First-principles data

infinite-layer SrCuO2 (space group P4/mmm) by r2SCAN -> lattice constant a 3.906 Å, lattice constant c 3.449 Å [experiment: a = 3.928, c = 3.433 Å]
ZnO (space group Pbca), (010) surface, 9.6 Å film by optB88-vdW -> electron affinity 4.57 eV [experiment: ZnO (phase not stated): electron affinity 4.1 eV (from conduction band level relative to vacuum)]